Formula & Symmetry & System & Theory & Remark & Cell volume per atom [Å³ per atom] & lab value \\
\hline
GaAlAsP & Cm & -1.5% uniaxial strain along [100] & r²SCAN & - & 21.4 & - \\
Fe$_2$CoNiB$_2$ (iron cobalt nickel boride) & Fmm2 & +0.75% (001) biaxial strain & PET-OMat-S (machine-learned potential) & - & 8.9 & - \\
intermetallic MnCoPt$_6$ & P4mm & [100] axis strained uniaxially by +1.5% & PET-OMat-S (machine-learned potential) & - & 14.9 & - \\
BaSrZr$_2$O$_6$ (barium strontium zirconium oxide) & Imm2 & under 4 GPa & r2SCAN+rVV10 & - & 14.0 & - \\
intermetallic RhCu$_2$ & P-3m1 & - & PBEsol & - & 12.3 & - \\
Sr$_3$ZrHfTiO$_9$ & Amm2 & under 12 GPa & rev-vdW-DF2 & - & 12.7 & - \\
SiGe & P-6m2 & - & PBE & - & 21.9 & - \\
Hf2TiVO8 & Cm & -0.75% uniaxial strain along [001] & r²SCAN & - & 13.0 & - \\
PdNi$_3$Si$_4$ (palladium nickel silicide) & Pm & [001] axis strained uniaxially by +1.2% & GFN1-xTB (tight binding) & doubtful: it relaxed to a cell whose proportions differ from the given one's by over 8% & 14.4 & - \\
Ca5As3H & P63/mcm & -1% biaxial strain in the (0001) plane & PBEsol & - & 21.8 & - \\
HfWTi$_2$O$_8$ (hafnium tungsten titanium oxide) & Cmmm & - & PET-OMat-S (machine-learned potential) & - & 11.6 & - \\
ZrTi$_4$Nb$_3$N$_8$ (zirconium titanium niobium nitride) & R3m & [0001] axis strained uniaxially by +1% & LDA & - & 9.9 & - \\
HfSnO$_4$ (hafnium tin oxide) & P-42$_1$m & - & SevenNet-0 (machine-learned potential) & - & 12.7 & - \\
intermetallic MnFeNi & I4mm & [001] axis strained uniaxially by +2.25% & PET-OMat-S (machine-learned potential) & not the ground state & 11.4 & - \\
VTiC$_2$ (vanadium titanium carbide) & P-6m2 & - & PET-OMat-S (machine-learned potential) & - & 11.4 & - \\
YAlO$_3$ (yttrium aluminum oxide) & Imma & - & r²SCAN & - & 10.1 & YAlO3 (P63/mmc): volume 12.34 Å³/atom (diffraction) \\
Fe$_4$V$_4$Si$_7$ (iron vanadium silicide) & I4/mmm & - & PBE & - & 12.2 & - \\
Cd$_3$SeTe$_2$ & Imm2 & - & WC & - & 32.3 & - \\
WMoSTe$_3$ & Imm2 & - & rev-vdW-DF2 & - & 23.8 & - \\
Sc$_3$RuIr$_2$P$_3$ (scandium ruthenium iridium phosphide) & Amm2 & - & PET-OMAD-S (machine-learned potential) & - & 14.7 & - \\
PbAl$_2$SnO$_6$ (lead aluminum tin oxide) & Imm2 & - & MACE-MPA-0+D3(BJ) (machine-learned potential) & - & 10.9 & - \\
Sr$_2$MgWO$_6$ (strontium magnesium tungsten oxide) & P4/mbm & - & PBEsol & - & 12.6 & - \\
Hf$_2$TiSnO$_8$ (hafnium titanium tin oxide) & P-42m & - & PBE & - & 11.0 & - \\
simple cubic Ge & Pm-3m & - & PBEsol & - & 19.0 & Ge (Fd-3m): volume 22.63 Å³/atom (298 K, diffraction) \\
dhcp Al & P63/mmc & at 1.5 GPa & MEAM (force field) & - & 16.3 & Al (Fm-3m) at ambient pressure: volume 16.41 Å³/atom (diffraction) \\
In$_2$Ga$_2$PBi$_3$ & Pmm2 & - & PET-MAD-S 1.6 (machine-learned potential) & - & 31.7 & - \\
CaIn$_2$Si$_2$ (calcium indium silicide) & P4mm & +1% (001) biaxial strain & PET-MAD-S 1.6 (machine-learned potential) & - & 28.6 & - \\
PdCoSi$_2$ (palladium cobalt silicide) & P2$_1$/m & - & PBE & - & 13.4 & - \\
In$_2$GaAlSb$_4$ (indium gallium aluminum antimonide) & Pmm2 & - & PBE & - & 33.2 & - \\
Al$_{2}$LuYO$_{6}$ & No. 164 & biaxially strained by -2% in the (10-10) plane & MACE-MPA-0 (machine-learned potential) & - & 11.5 & - \\
Ru$_3$PtNi$_3$Ge$_4$ (ruthenium platinum nickel germanide) & P3m1 & - & MACE-MPA-0 (machine-learned potential) & - & 14.2 & - \\
CdMnS$_2$ (cadmium manganese sulfide) & Cm & - & PET-OMat-S (machine-learned potential) & - & 24.1 & - \\